DFT results

1. tetragonal LaCoC in P42/mmc: DFT (PBE) volume 17.4 Å³ per atom
2. triclinic LiSrC2N in P1: DFT (r2SCAN) volume 14.5 Å³ per atom
3. tetragonal V2WO6 in P42/mnm: DFT (PBE) volume 10.6 Å³ per atom; vs measured: volume = 10.54 Å³/atom (diffraction)
4. monoclinic AgFe2VO6 in C2: DFT (PBE) volume 17.2 Å³ per atom